Computed values

At the r2SCANh level, Sc7NiCl12 (R-3, No. 148) (remark: doubtful) shows a calculated largest energy gap near the Fermi level of 0.950 eV and a calculated energy gap between occupied and unoccupied states of 0.950 eV.
At the HSEsol level, Co substituting for Zn (site 1 of 2) in Zn3V2O8 (Cmce) (1 in 6) shows a calculated largest energy gap near the Fermi level of 3.690 eV, a calculated energy gap between occupied and unoccupied states of 3.690 eV, a cell spin magnetic moment of 3 μ_B and a highest spin magnetic moment among all atomic sites of 2.679 μ_B. When undoped Zn3V2O8 (Cmce) is measured, the band gap is 2.96 eV (powder, UV-vis absorption edge with integrating sphere).
According to SCAN+rVV10, a neutral Cs vacancy defect (9-fold site) in Cs3SnPSe7 (P-1, No. 2) (24-atom cell) has a calculated largest energy gap near the Fermi level of 1.470 eV and a calculated energy gap between occupied and unoccupied states of 0.204 eV. In experiments on undoped Cs3SnPSe7 (triclinic, P-1), the band gap is 2.09 eV.
At the HSE06 level, a substitutional Cd impurity at the Ag site (site 1 of 4) in silver chloride (AgCl) (R3m, No. 160) (1 in 16) shows a calculated largest energy gap near the Fermi level of 2.167 eV and a calculated energy gap between occupied and unoccupied states of 0.000 eV. As measured, undoped AgCl (rock-salt, Fm-3m) has a band gap of 3.3 eV (indirect).
At the HSE06+D3(BJ) level, copper metasilicate (CuSiO3) (Pmma, No. 51) (remark: not the ground state; doubtful) shows a calculated largest energy gap near the Fermi level of 3.865 eV. Experimentally, CuSiO3 (dehydrated dioptase, R-3) has a band gap of 3.52 eV (powder, 300 K, UV-VIS reflectance).
At the LDA level, Mg3Cd5S6Se2 (Cm, No. 8) shows a calculated largest energy gap near the Fermi level of 1.239 eV and a calculated energy gap between occupied and unoccupied states of 1.239 eV.
At the MN15-L level, a substitutional Ge impurity at the B site in AlBNP (P3m1, No. 156) (1 in 9) shows a calculated largest energy gap near the Fermi level of 1.424 eV and a calculated energy gap between occupied and unoccupied states of 0.000 eV.
According to LC-ωPBE, Hf3Sn2S7Se3 (P3m1, No. 156) has a calculated largest energy gap near the Fermi level of 5.508 eV and a calculated energy gap between occupied and unoccupied states of 5.508 eV.